Simulation summary

In2GaB2N5 (R3m); PBEsol; mean atomic volume: 10.7 Å³ per atom
orthorhombic Zr2Nb2AlGa (Imma); PBEsol; mean atomic volume: 18.7 Å³ per atom
monoclinic Pb3Se4 (C2/m); PET-OMAD-S (machine-learned potential); mean atomic volume: 29.6 Å³ per atom
orthorhombic FeCo7 (Pmmm); PBEsol; mean atomic volume: 10.5 Å³ per atom
rhombohedral CdInAsS (R3m); r²SCAN; mean atomic volume: 26.9 Å³ per atom
tetragonal WAl3 (I4/mmm); LAK; mean atomic volume: 15.1 Å³ per atom
orthorhombic Cl (Cmce); PBEsol+D3(BJ); mean atomic volume: 23.9 Å³ per atom; vs observed: volume = 28.35 Å³/atom (100 K, diffraction)
orthorhombic Pt2Ag5Au5 (Pmmm), uniaxial strain ε = +2% along [010]; r²SCAN; mean atomic volume: 17.1 Å³ per atom